First-principles data

Q: What does r²SCAN give for LaCuIn3 [I4mm]?
A: The computed bandgap energy is 0.00 eV.

Q: What does PBEsol give for the (11-20) surface of Co2NiAl3 [P3m1] (4.0 Å film)?
A: The computed bandgap energy is 0.00 eV.

Q: What does PBEsol give for CuMoPt2 [P4/mmm]?
A: The lowest zone-centre optic mode frequency (negative when imaginary) is 99.19 cm^-1.

Q: What does r²SCAN give for a Cl dopant on an O site in BiCu3O4 [Pm-3n] (1 in 16)?
A: The mean density of states in a window of roughly ±0.4 eV centred on EF is 0.408 states/eV per atom.

Task: estimate the TM result for a 2D slab of BiTe2 [C2/m] (1 layer) (remark: doubtful: it includes the strain energy of another functional's geometry).
Answer: formation energy from the elements -0.07 eV atom⁻¹

Q: What does LDA give for the Cu2NiO3 (010) surface [Pmmn] (9.3 Å film) (remark: not the ground state; doubtful: it includes the strain energy of another functional's geometry)?
A: The surface formation energy is 1.06 J m-2.

Task: estimate the LDA result for O12Te3W [R-3] (remark: doubtful: it includes the strain energy of another functional's geometry).
Answer: energy of mixing ΔE_mix (reference states: TeO3 and WO3, both in space group R-3c) -0.034 meV per atom

Q: What does PBEsol give for a N dopant on an O site (site 3 of 3) in BeO6V2 [C2] (8.33% N)?
A: The total magnetic moment per cell is 1 Bohr magnetons and the highest spin moment of any atom is 0.559 Bohr magnetons.

Q: What does r²SCAN give for a (001) film of Ba3Au2Ge4 (about 9 Å thick (on the ordered crystal's own axes), with La for the outermost Ba)?
A: The mean density of states in a window of roughly ±0.2 eV centred on EF is 0.731 states/eV per atom.

Q: What does r2SCAN+rVV10 give for the AlFeRuTa (110) surface [F-43m] (17.0 Å film) (remark: doubtful: the cells may be in different spin or electronic states, so their differences needn't come from the stated change)?
A: The work function φ is 4.69 eV.

Task: estimate the r²SCAN result for a Ta dopant on a Ti site in Co2Ir2TiZn2Zr [P-4m2] (1 in 4) (remark: doubtful: the average over energy may be far from the value at the Fermi level itself, and can even change the other way).
Answer: mean density of states in a window of roughly ±0.4 eV centred on EF 0.437 states/eV per atom

Task: estimate the PBEsol result for a neutral Ag-site vacancy in AgGa7 [Fm-3m] (32-atom cell).
Answer: mean density of states in a window of roughly ±0.4 eV centred on EF 0.403 states/eV per atom

Task: estimate the r²SCAN result for a Rh dopant on a Ta site in anti-CdI2-type CTa2 (1 in 18).
Answer: ΔE_sub 1.94 eV

Q: What does MS-B86bl give for a Li dopant on an Ag site in AgF6Rh [R-3] (1 in 4) (remark: doubtful: it includes the strain energy of another functional's geometry)?
A: The ΔE_sub is -3.58 eV.

Q: What does r²SCAN give for Ba2SrReO6 [I4/m]?
A: The formation energy from the elements is -2.70 eV atom⁻¹.

Task: estimate the PET-OMat-S (machine-learned potential) result for B2LaNRh2 [I4/mmm].
Answer: mean atomic volume 12.7 Å³/atom

Q: What does HSE06 give for a Zn dopant on a Ga site in GaRh7 [Fm-3m] (1 in 4)?
A: The ΔE_sub is 0.91 eV.

Q: What does HSE06 give for CrN2 [P63/mmc]?
A: The computed largest gap near EF is 0.842 eV and the computed ε(lowest unoccupied) − ε(highest occupied) is 0.842 eV.

Task: estimate the HSE06 result for Fe5MnNi6 [P4/mmm].
Answer: mean density of states in a window of roughly ±0.4 eV centred on EF 0.482 states/eV per atom, spin polarisation in the vicinity of the Fermi level -59.90 % and highest spin moment of any atom 3.946 Bohr magnetons

Task: estimate the PBEsol result for a thin (111)-oriented layer of FeGa6Y2 (about 15 Å thick (on the ordered crystal's own axes), with Al for the outermost Ga).
Answer: work function φ 4.31 eV

Task: estimate the SevenNet-l3i5 (machine-learned potential) result for GeMn [P6/mmm].
Answer: formation energy from the elements -0.20 eV atom⁻¹

Q: What does MACE-MPA-0 (machine-learned potential) give for AsN2O2Sb [P1]?
A: The Hill shear modulus is 10.14 GPa, the Hill-averaged Young's modulus is 25.32 GPa, the energy of mixing ΔE_mix (reference states: SbNO and AsNO, both in space group Cc) is -3.127 meV per atom, the Poisson's ratio (Voigt–Reuss–Hill average) is 0.248, the aggregate compressional wave velocity VP is 2.894 km s⁻¹ and the polycrystalline transverse sound velocity is 1.675 km s⁻¹.

Task: estimate the PBEsol result for the BrClHTl (010) surface [Cm] (12.5 Å film).
Answer: E_vac − E_VBM 6.03 eV

Task: estimate the vdW-DF3-opt1 result for TaNbMo2 [P4/mmm].
Answer: mean density of states in a window of roughly ±0.4 eV centred on EF 0.707 states/eV per atom

Task: estimate the HSE06 result for Ag5Se4Sr [Immm].
Answer: mean density of states in a window of roughly ±0.4 eV centred on EF 0.341 states/eV per atom

Q: What does SCAN+rVV10 give for an As dopant on a Si site in Ag3GeSi2Y3 [P31m] (1 in 6)?
A: The mean density of states in a window of roughly ±0.4 eV centred on EF is 0.194 states/eV per atom.

As measured, CaO6V2 (C2/m) has a formation enthalpy of -2329 kJ/mol, or -2.682 eV/atom (298 K, Kubaschewski's thermochemical tables).
Q: What does WC give for CaO6V2 [C2/c] (remark: doubtful: it includes the strain energy of another functional's geometry)?
A: The formation energy from the elements is -2.70 eV atom⁻¹.

Task: estimate the WC result for a Zr dopant on a La site in LaPd [Pnma] (25% Zr).
Answer: mean density of states in a window of roughly ±0.4 eV centred on EF 0.789 states/eV per atom

Q: What does rVV10 give for a neutral interstitial N atom in Te4TiZr [P2/m] (48-atom cell, from the pure elements)?
A: The ΔEf is -0.01 eV.

Q: What does HSE06 give for a neutral Mn-site vacancy in Au5CuMn [P4/mmm] (28-atom cell, from the pure elements) (remark: doubtful: it includes the strain energy of another functional's geometry)?
A: The ΔEf is 1.19 eV.

Q: What does GW (G0W0@r2SCAN) give for the AuGaS2 (010) surface [Cc] (4.2 Å film)?
A: The computed bandgap energy is 3.77 eV.

Task: estimate the HSE06+D3(BJ) result for a sheet of Hf2Zr2S5Te3 [Pm] (3 layers).
Answer: work function φ 5.07 eV